Calculated properties

1. dolomite (CaMgC2O6): r2SCANh volume per atom 10.6 Å3/atom; vs experiment: volume 10.69 Å³/atom (diffraction)
2. Ba3Sr2Ti5O15 (C2/m): DFT-r2SCAN ΔH_f -3.42 eV per atom